At the N12-SX level, RbO2Cl (Cmcm) (+1% (001) biaxial strain, out-of-plane dimension fixed) shows a theoretical lowest direct bandgap of 4.837 eV.
According to SevenNet-l3i5 (machine-learned potential), AgPdAl2 (Fm-3m) (remark: without LO-TO splitting) has a highest-frequency Γ mode without LO–TO splitting of 280 cm^-1.
At the CAM-B3LYP level, Sr4SeTe3 (Cmmm) shows a wavenumber of the lowest-lying optical phonon at the Brillouin zone centre (negative if imaginary) of 55.71 cm^-1.
At the HSE12 level, BaSrI2Cl2 (R3m) (remark: doubtful: the cell and its end members may not have kept one structure) shows a mixing enthalpy with respect to R-3m BaSrCl4 and R-3m BaSrI4 of 81.42 meV per atom.
According to r2SCAN+SOC, Hf2NbN3 (Immm) (remark: doubtful: it includes the strain energy of another functional's geometry) has a formation energy per atom of -1.65 eV per atom.
At the mBEEF level, Fe8In (I4/mmm) (remark: doubtful: it includes the strain energy of another functional's geometry) shows a formation energy per atom of 0.04 eV per atom.
At the PET-OMat-S+D3(BJ) (machine-learned potential) level, K2TlVSe4 (I-42m) shows an elastic tensor component C11 of 40.97 GPa, an elastic tensor component C12 of 10.08 GPa, an elastic tensor component C13 of 9.87 GPa, an elastic tensor component C33 of 55.64 GPa and an elastic tensor component C44 of -1.44 GPa.
According to HSE06+D3(BJ), Sn4S5Se3 (Pm) has a theoretical bandgap energy of 1.56 eV. In experiments on SnS1.25Se0.75 (alloy, P-3m1), the optical gap is 1.71 eV (300 K, piezoreflectance).
At the BLYP level, MnGaSi (I4/mmm) shows a theoretical bandgap energy of 0.00 eV.
According to r²SCAN, CoPtSi2 (Pmn21) has an a-axis lattice constant of 3.427 Å, a unit-cell edge length b of 5.261 Å, a c-axis length of 5.907 Å, a density ρ of 9.672 g/cm3 and an average nearest-neighbour interatomic distance of 2.321 Å.
At the PBEsol level, Ag2CuAl (P4mm) (remark: without LO-TO splitting) shows a highest-frequency Γ mode without LO–TO splitting of 266 cm^-1.
At the r²SCAN level, B3 zinc oxide (+1.6% (110) biaxial strain, out-of-plane dimension fixed) shows a theoretical lowest direct bandgap of 1.044 eV. In the lab, unstrained ZnO (zinc blende, F-43m) shows a band gap of 3.27 eV.
According to PBEsol, HfIr2Ga (I4/mmm) has a compression modulus of 239 GPa.
According to rev-vdW-DF2, Tl2SrSnTe4 (I-42m) has a cell volume per atom of 34.7 Å^3/atom.
At the r²SCAN level, NiCu3 (Pm-3m) (same cell size and shape as NiPt3) shows a net spin moment of 0.00 μB/atom.
According to PET-OMAD-S (machine-learned potential), beta-Y2NCl3 has a formation energy per atom of -2.24 eV per atom.
At the rev-vdW-DF2 level, YSn2N3 (I4/mmm) shows a cell volume per atom of 14.5 Å^3/atom.
At the BEEF-vdW level, V3Zn (P4/mmm) shows a wavenumber of the lowest-lying optical phonon at the Brillouin zone centre (negative if imaginary) of 170.4 cm^-1.
According to PET-OMat-S (machine-learned potential), Ta4GaInC2 (P-6m2) has a compression modulus of 178 GPa.
According to PET-OMAD-S+D3(BJ) (machine-learned potential), In2AlGaSe4 (Cm) (remark: doubtful: it relaxed to a cell whose proportions differ from the given one's by over 8%) has a cell volume per atom of 23.7 Å^3/atom.
At the PBEsol level, Heusler NbCo2Al (Fm-3m) (biaxially strained by +1.6% in the (001) plane) shows a net spin moment of 0.50 μB/atom. Experimentally, unstrained NbCo2Al (Fm-3m) has a saturation moment per atom of 0.3375 μB.
According to PBEsol, MgSc2Hf (Cmmm) (remark: doubtful: it relaxed to a cell whose proportions differ from the given one's by over 8%) has a density of states N(E) averaged over approximately EF ± 0.4 eV of 1.079 states/eV per atom.
At the HSE06 level, α-gallium nitride (remark: doubtful: it includes the strain energy of another functional's geometry) shows a formation energy per atom of -0.60 eV per atom. Measurements on it find a formation enthalpy of -130 kJ/mol (a quantity whose measured values have been debated).
At the EAM (force field) level, ZrNiAl (P63/mmc) shows an elastic tensor component C44 of 15.75 GPa and a Hill-averaged Poisson ratio of 0.416.